Computed values

compound; symmetry; case; method; remark; result; experimental value
ZrSn4S8Se2; #156; under biaxial strain of +1.5% in the (0001) plane; LDA; -; mean electron mass 0.54 electron masses; -
CdO; #136; -; PBE+D4; -; volume 17 Å³ per atom; CdO (Fm-3m): volume = 12.95 Å³/atom (diffraction)
cubic CoZrF6; -; -; RPBE; not the ground state; net moment 0.4 μB per atom; -
Na2Li2OSe; #160; -; PBEsol; -; "lattice constant a 4.228 Å; lattice constant c 19.23 Å; density 2.592 g/cm³; mean distance to the nearest neighbour 2.298 Å; shortest distance from Se to its first shell of neighbours 2.650 Å; longest distance from Se to its first shell of neighbours 2.717 Å"; -
InSn; Cmme; -4.5% biaxial strain in the (100) plane; PBEsol; doubtful: the k-mesh, or the interpolation on it, may be too coarse; "density of states within about 0.2 eV of the Fermi level 0.555 states/eV per atom; mean Fermi velocity 9.267 10⁵ m/s"; -
Ga7P6As; #160; -; PBEsol; doubtful; mean electron mass 0.30 electron masses; -
GeSi7; #6; uniaxial strain ∥ [001]: +2.4%, transverse dimensions constant; B3PW91; -; computed smallest direct gap 1.637 eV; -
SrMg2Bi2; #164; -; PBEsol; -; hole mass (harmonic mean over directions) 0.074 m_e; -
SnSiO4; #7; under biaxial strain of -1% in the (001) plane; TPSS; -; computed band gap 2.8 eV; -
LaLuTa2O8; #5; -; r2SCAN; doubtful: it includes the strain energy of another functional's geometry; energy of formation -3.6 eV per atom; -
TaMn6Al3As3; #187; -; LDA; -; net moment 0.8 μB per atom; -
SiGe; #12; -; PBE; doubtful; mean electron mass 0.29 electron masses; -